DFT results

crystal & symmetry & system & functional & result & measured \\
\hline
Mg$_3$N$_2$ & P6$_3$/mmc, #194 & -2.25% biaxial strain parallel to (0001), zero out-of-plane strain & SG4 & lowest zone-centre optic mode frequency (negative when imaginary) 135.3 1/cm & - \\
CsNaPbF$_6$ & P312, #149 & - & DFT-r2SCAN & average electron effective mass 1.26 m0 & - \\
Ra$_2$LaMoO$_6$ & Fm$\bar{3}$m, #225 & (001)-plane biaxial strain: -0.5% & DFT-PBEsol & DOS near E$_F$ (about ±0.2 eV) 0.370 states/eV per atom; E(ε) − E(0) 0.746 meV/atom; mean in-plane normal stress in the tension-positive convention -1.514 GPa & - \\
α-AgGaO2 & R-3m & - & RS-DDH & calculated electronic band gap 2.22 eV & band gap = 2.38 eV (α, delafossite) \\
A-type La$_2$O$_3$ & - & - & DFT-HSE06 & cell volume per atom 16.3 A^3/atom & La2O3 (Ia-3): volume = 18.62 Å³/atom (diffraction) \\
K6OTe2 & Fm-3m & - & DFT-HSE06 & calculated electronic band gap 2.14 eV & - \\
Lu2Ge2O7 & C2/m & - & DFT-PBEsol & cell volume per atom 13.5 A^3/atom & Lu2Ge2O7 (P41212): volume = 12.43 Å³/atom (diffraction) \\
Mg$_4$SnSe$_2$Te$_3$ & R3m, #160 & (0001)-plane biaxial strain: -2% & DFT-PBEsol & cell volume per atom 24.1 A^3/atom & - \\
Zn2P & Fm-3m & - & DFT-PBEsol & lowest zone-centre optic mode frequency (negative when imaginary) 122.2 1/cm & - \\
K$_2$OsZnC$_6$N$_6$ & Fm$\bar{3}$m, #225 & - & DFT-PBEsol & calculated minimum direct energy gap 4.138 eV & - \\
NiYScSiO$_6$ & R3, #146 & - & PET-OMat-S (machine-learned potential) & transverse acoustic velocity v$_T$ in polycrystalline form 3.894 km/s; Θ$_D$ (elastic) 593.9 K & - \\
Fe$_2$Co & I4/mmm, #139 & - & MACE-MPA-0 (machine-learned potential) & cell volume per atom 11.7 A^3/atom & - \\